Computed values

LDA predicts that the point defect Al_Mo in WMoO2S2 (#187) ((0001) biaxial strain ε_∥ = -1% (ordered-cell indexing), 1 of 4 sublattice sites) (remark: doubtful) has a density of states within about 0.4 eV of the Fermi level of 0.283 states/eV per atom.

PBE+D4 predicts that the point defect Sr_Al⁰ in SrAl2Si2 (#164) (45 atoms per supercell, pure elements as reference) (remark: doubtful: it includes the strain energy of another functional's geometry) has a defect formation energy of 1.68 eV.

PBE+D4 predicts that the (11-20) surface of KNaI2 (R-3m) (9.4 Å film) has a theoretical smallest direct gap of 3.453 eV.

PBEsol gives the point defect v_O⁰ (next to 2 Al and 2 In) in InAlO3 (#155) (40 atoms per supercell, pure elements as reference) a defect formation energy of 3.57 eV.

LDA gives a nanosheet of 1T-titanium diselenide (1L) a density of states within about 0.2 eV of the Fermi level of 0.339 states/eV per atom.

PBE predicts that a K2PbSiTe4(010) slab (#12) (4.2 Å slab) has a theoretical smallest direct gap of 1.735 eV.

r2SCAN+rVV10 gives the (110) surface of HfTiGe2Si2 (F222) (6.4 Å film) a surface energy of 1.79 J/m2.

MEAM (force field) gives a fcc rhodium(111) slab (6.5 Å slab) a surface energy of 2.60 J/m2.

optB88-vdW predicts that a nanosheet of antimonselite (antimony selenide) (1L) has a mean electron mass of 0.15 m_e.

PET-OMAD-S (machine-learned potential) gives La2BiGaBr3 (#123) an energy of formation of -1.06 eV/atom.

rev-vdW-DF2 predicts that the point defect Sn_Ga in In5GaAs6 (#115) (substituted fraction x = 1/4) has a theoretical gap between filled and empty levels of 0.000 eV.

PBEsol gives the point defect Zr_Hf in Hf2Au (#139) (-0.75% (001) epitaxial strain, dopant fraction 1/18) a density of states within about 0.4 eV of the Fermi level of 0.494 states/eV per atom.

PBE gives a NiCuAl(110) slab (#44) (10.5 Å slab) a density of states within about 0.2 eV of the Fermi level of 0.488 states/eV per atom.

PBE+D3(BJ) gives the point defect B_i⁰ in Ga2BP3 (#9) (36 atoms per supercell, pure elements as reference) (remark: doubtful: it includes the strain energy of another functional's geometry) a defect formation energy of 3.49 eV.

MACE-MPA-0 (machine-learned potential) gives the point defect v_Al⁰ (site 1 of 3) in GaAl3O6 (#146) (40 atoms per supercell, pure elements as reference) a defect formation energy of 11.81 eV.

LDA gives a nanosheet of ZrSeTe (#156) (3L) a cleavage energy of 0.27 J/m2.

PBEsol predicts that the (100) surface of TaGa3 (I4/mmm) (9.5 Å film) has a density of states within about 0.2 eV of the Fermi level of 0.430 states/eV per atom.

PBE gives the (010) surface of VW2Ge2Si4 (Fmmm) (15.9 Å film) a work function of 4.34 eV.

r2SCAN+rVV10 predicts that the point defect In_Mn in K6MnO4 (#186) (substituted fraction x = 1/4) (remark: doubtful: it includes the strain energy of another functional's geometry) has a substitution energy of 1.04 eV.

HSE06@PBE gives SnPb3SSe2Te (#47) (remark: doubtful: the k-points may have missed a band edge, or a crossing of bands) a theoretical gap between filled and empty levels of 0.000 eV.

In the lab, AlSb (F-43m) shows a volume of 28.86 Å³/atom (diffraction). SevenNet-l3i5 (machine-learned potential) predicts that zinc-blende aluminum antimonide has a volume of 30.3 Å³/atom.

r2SCAN predicts that the point defect As_Ge in SrPd2Ge2 (#139) (10% As-doped) has a density of states within about 0.4 eV of the Fermi level of 0.507 states/eV per atom.

MACE-MPA-0 (machine-learned potential) predicts that Sn2CdZnO4 (#123) has an elastic constant C44 of 17.24 GPa and a highest zone-centre vibration of the computed cell of 227.4 cm⁻¹.

PW91 predicts that I substituting for Te in a sheet of BiSbSe2Te (25% I) has a work function of 4.61 eV.